We ran r2SCAN+rVV10 on CrSb2S4I (space group C2/m) and found that its holes' distance to the next band at their edge is 0.09 eV, its electrons' least distance to the next band, among the states near their edge is 0.20 eV and its holes' least distance to the next band, among the states near their edge is 0.01 eV. We ran r2SCAN+rVV10 on SbB4As3O16 (space group I-4) and found that its formation energy is -1.8 eV per atom. Measurements on CsAuI3 (I4/mmm) find a band gap of 1.06 eV (powder, optical absorption edge). We ran r2SCAN on tetragonal CsAuI3 perovskite (space group I4/mmm) and found that its least direct gap in r2SCAN, from whose bands the model starts is 0.56 eV. In experiments on HgO (montroydite, Pnma), the band gap is 1.9 eV. We ran HSE06 on hexagonal HgO and found that its theoretical band gap is 2.6 eV. When Na4CuAuAs2 (space group Pmma) is calculated with r2SCAN+rVV10, the formation energy is -0.5 eV per atom. Experiment gives ZrO2 (monoclinic, P21/c) a smallest direct gap of 5.3 eV (electron energy loss spectroscopy). We ran r2SCAN on anatase-type ZrO2 (space group I41/amd) and found that its theoretical least direct gap is 4.70 eV. We ran HSE06 on Cd2Si2SbAs3 (space group C2) and found that its formation energy is -0.1 eV per atom. We ran r2SCAN+rVV10 on hexagonal Na3Sb (space group P63/mmc) and found that its static dielectric constant is 12. When ScAlC (space group Cmcm) is calculated with r2SCAN, the density is 3.27 g/cm³, the energy above competing phases is -1 meV/atom, the cohesive energy is 5.68 eV/atom and the states at Fermi level is 0.12 per eV per atom. We ran HSE06 on SrCa2(O2)3 (space group I4/mmm) and found that its theoretical least direct gap is 4.83 eV. We ran PBE on ScRh6P4 (space group P-6m2) and found that its formation energy is -0.9 eV per atom. When CrB-type NbB (space group Cmcm) is calculated with r2SCAN, from the Fermi surface, the mean plasma frequency is 4.91 eV.